Calculated properties

a Pourbaix diagram (r2SCAN, with tabulated energies of ions and oxides) gives Rh13Pt3 intermetallic (No. 38) (pH: 7) a thermodynamic driving force for aqueous decomposition at pH 7 and a potential of 1.23 V of 1.97 eV per atom, a dissolved plus gaseous atom fraction on an O- and H-free basis (pH = 7, E = 1.23 V) of 0.00 % and a volume of O-bearing solid corrosion products normalized to the volume of material consumed (pH 7, 1.23 V) of 2.2.
r2SCAN gives huntite-type SmGa3(BO3)4 a formation energy from the elements of -2.59 eV per atom.
r2SCAN+rVV10 gives a (110)-oriented surface of yttrium molybdenum nitride (YMoN3) (No. 15) (remark: perhaps lowered by a distortion) a specific surface energy of 1.54 J/m².
r2SCAN gives a (111)-oriented surface of CaC2-III (No. 12) a specific surface energy of 0.47 J/m².
r2SCAN predicts that Mg4Se3S (R3m) has a bulk modulus K of 52 GPa.
r2SCAN predicts that a (031)-oriented surface of scandium hafnium silicide (ScHf5Si4) (No. 38) has a specific surface energy of 2.20 J/m².
r2SCAN predicts that La6WO12 (R-3) has a r2SCAN-BTE κ_l ∥ a at 300 K of 3.25 W m⁻¹ K⁻¹, a κ_ph(300 K) parallel to b from the Peierls–Boltzmann equation at the r²SCAN level of 3.25 W m⁻¹ K⁻¹, a c-axis phonon thermal conductivity κ_ph at T = 300 K (Boltzmann transport equation, r²SCAN meta-GGA) of 4.01 W m⁻¹ K⁻¹, a Λ_50 at 300 K (phonon BTE, r2SCAN) of 31.1 nm, a directionally averaged lattice thermal conductivity κ_l at 300 K for a monoisotopic composition (Peierls–Boltzmann equation, r2SCAN) of 3.51 W m⁻¹ K⁻¹ and a Γ_4ph/Γ_total of heat-carrying phonons at 300 K (r2SCAN, BTE) of 5.0 %.
r2SCAN predicts that a (10-10)-oriented surface of stillwellite-type BaBAsO5 has a specific surface energy of 0.52 J/m².
r2SCAN predicts that YHf3Ir2 (Fmm2) has a net spin moment of 0.00 Bohr magnetons per atom.
Ziman's formula (on r2SCAN's electron-phonon coupling, with PBEsol's spin-orbit correction) gives niobium tungsten silicide (Nb2WSi2) (No. 127) (spin-orbit: if heavy) a r2SCAN phonon-limited temperature coefficient of resistivity α at 300 K with any correction for spin-orbit coupling of 0.375 % per K.
r2SCAN+rVV10 predicts that GaSbTe (No. 62) has a V/N of 30.1 A^3/atom.
r2SCAN predicts that Ru3Rh5 intermetallic (No. 25) has a formation energy from the elements of 0.01 eV per atom.
r2SCAN with independent particles and HSE06's gap, at 589 nm predicts that pyrochlore La2Sn2O7 has a birefringence at 589 nm (if below the direct band gap) of 0.000 and a n at 589 nm (for ħω < direct E_g) of 2.02.
r2SCAN, from the optical spectrum predicts that scandium silicide (ScSi2) (No. 65) has a Drude plasma frequency of 3.30 eV.
r2SCAN gives Sc2OsAu (Fm-3m) a bulk modulus K of 148 GPa.
r2SCAN gives ordered Mg0.5Zn0.5Se (No. 31) a theoretical Kane parameter E_p for the transition across the lowest direct bandgap of 8.26 eV.
G₀W₀@r2SCAN predicts that Mo3Ru (Pm-3n) has an excited-electron lifetime at 2 eV from one-shot GW of 6.6 fs, a G0W0 electron inelastic mean free path at 2 eV of 2.55 nm, a G0W0 electron inelastic mean free path at 5 eV of 1.1 nm, a quasihole lifetime at 2 eV from one-shot GW of 8.4 fs and a G0W0 hole inelastic mean free path at 2 eV of 2.2 nm.
r2SCAN gives a (100)-oriented surface of Y5Si2Sb2 (No. 64) a workfunction of 4.14 eV.
r2SCAN gives FeIr3 (Pm-3m) a V/N of 13.8 A^3/atom.
r2SCAN predicts that a (011)-oriented surface of strontium indium selenide (SrIn2Se4) (No. 70) has a specific surface energy of 0.33 J/m².
r2SCAN+rVV10 gives InSiSe3 (No. 162) a largest principal value of the r2SCAN BTE lattice thermal conductivity tensor at 300 K of 4.26 W m⁻¹ K⁻¹.
r2SCAN+U gives manganese titanium oxide (MnTi2O6) (No. 12) (remark: without scattering by spins) a lattice thermal conductivity along the a axis at 300 K from the Boltzmann transport equation with r2SCAN+U of 14.22 W m⁻¹ K⁻¹, a b-axis lattice thermal conductivity κ_l at T = 300 K from Boltzmann transport theory at the r²SCAN+U level of 18.83 W m⁻¹ K⁻¹, a lattice thermal conductivity along the c axis at 300 K (BTE, r2SCAN+U) of 10.89 W m⁻¹ K⁻¹, a r2SCAN+U Boltzmann-transport lattice thermal conductivity κ_l along the highest-κ direction at 300 K of 18.83 W m⁻¹ K⁻¹ and a r2SCAN+U BTE mean phonon thermal conductivity at 300 K neglecting phonon-isotope scattering of 14.38 W m⁻¹ K⁻¹.
r2SCAN+rVV10 gives the (131) surface of LaAg2Sb2 (Cmcm) a workfunction of 3.91 eV.
HSE06 gives silver bismuth tungsten oxide (AgBiW2O8) (No. 12) a formation energy from the elements of -1.71 eV per atom.
r2SCAN+U predicts that chromium tantalum oxide (CrTaO4) (No. 12) has a mass per unit volume of 6.58 g/cm^3 and an energy relative to the most stable decomposition products of 16 meV/atom.
Ziman's formula (on r2SCAN's electron-phonon coupling, with PBEsol's spin-orbit correction) predicts that CuAu2AsTe4 (No. 121) has a r2SCAN phonon-limited temperature coefficient of resistivity α at 300 K with any correction for spin-orbit coupling of 0.340 % per K.
As measured, Sr4Ta2O9 (cubic) has a band gap of 4.81 eV (powder). r2SCANh gives strontium tantalum oxide (Sr4Ta2O9) (No. 165) a theoretical bandgap energy of 5.57 eV.
r2SCAN+rVV10 gives lead tantalum sulfide (PbTa3S6) (No. 193) a V/N of 21.5 A^3/atom.
r2SCAN gives barium zinc oxide (Ba3ZnO4) (No. 36) a V/N of 19.5 A^3/atom.
Boltzmann equation in the hybrid HSE06 predicts that copper mercury manganese oxide (CuHgMn2O6) (No. 12) has a relative coherence contribution to the lattice thermal conductivity at 300 K (BTE, HSE06) of 0.64 % and a HSE06-BTE average phonon linewidth normalized by frequency at 300 K of 1.16 %.
In the lab, SrBi2O6 (P-31m) shows a volume of 15.77 Å³/atom (diffraction). r2SCAN predicts that SrBi2O6 (P-31m) has a V/N of 16.0 A^3/atom.
r2SCAN0 predicts that BaAl2O(BO3)2 (No. 155) has a net spin moment of 0.00 Bohr magnetons per atom.